Calculated properties

DFT-r2SCAN run on orthorhombic ordered Hf0.5Zr1.5CN (No. 65), 1 + 1 superlattice finished: electronic DOS in a window of about ±0.4 eV centered on the Fermi energy = 0.238 states/eV per atom
DFT-r2SCAN run on monoclinic CoIrNi2Cu4 (No. 6), 1 + 1 superlattice finished: electronic DOS in a window of about ±0.4 eV centered on the Fermi energy = 0.782 states/eV per atom, spin polarization P close to the Fermi level = -44.89 %, highest spin magnetic moment among all atomic sites = 1.935 μB
DFT-PBEsol run on Al finished: electronic DOS in a window of about ±0.4 eV centered on the Fermi energy = 0.390 states/eV per atom, direction-averaged Drude plasma frequency = 12.45 eV, direction-averaged ρλ = 5.013 10⁻¹⁶ Ω m²; vs lab value: plasma energy 14.8 eV, product of resistivity and mean free path 7.6 10⁻¹⁶ Ω m² (single crystal, by Fuchs' model, residual resistivity against thickness)
DFT-r2SCAN run on trigonal NbMoSe2S2 (No. 156), 2 + 2 superlattice (remark: doubtful) finished: electronic DOS in a window of about ±0.4 eV centered on the Fermi energy = 0.368 states/eV per atom
WC run on hexagonal ZrWN2 (No. 187) finished: electronic DOS in a window of about ±0.4 eV centered on the Fermi energy = 0.405 states/eV per atom
MS2 run on CoNiSi2Ge2 (R-3m), 2 + 2 superlattice finished: electronic DOS in a window of about ±0.4 eV centered on the Fermi energy = 0.217 states/eV per atom
DFT-PBEsol run on hexagonal LaAg2 (No. 191) finished: electronic DOS in a window of about ±0.4 eV centered on the Fermi energy = 0.787 states/eV per atom, G_VRH = 19.77 GPa, Young's modulus (Voigt–Reuss–Hill average) = 53.45 GPa, C11 = 120.9 GPa, C12 = 80.27 GPa, C13 = 50.18 GPa
DFT-PBE run on trigonal CrFeCN (No. 156), 4 + 4 superlattice finished: electronic DOS in a window of about ±0.4 eV centered on the Fermi energy = 0.792 states/eV per atom, spin polarization P close to the Fermi level = 2.54 %
DFT-PBE run on trigonal PtNiCu (No. 156) (remark: doubtful) finished: electronic DOS in a window of about ±0.4 eV centered on the Fermi energy = 1.044 states/eV per atom, spin polarization P close to the Fermi level = -44.10 %
DFT-PBE run on orthorhombic ZrAlFe4 (No. 51), 2 + 2 superlattice finished: electronic DOS in a window of about ±0.4 eV centered on the Fermi energy = 0.752 states/eV per atom, spin polarization P close to the Fermi level = -4.67 %, highest spin magnetic moment among all atomic sites = 1.907 μB
WC run on orthorhombic Sc2ZrAs2SeS (No. 47), 1 + 1 superlattice finished: electronic DOS in a window of about ±0.4 eV centered on the Fermi energy = 0.359 states/eV per atom
DFT-PBE run on infinite-layer CaFeO2 (No. 123) finished: electronic DOS in a window of about ±0.4 eV centered on the Fermi energy = 0.437 states/eV per atom, spin polarization P close to the Fermi level = -56.56 %, highest spin magnetic moment among all atomic sites = 2.567 μB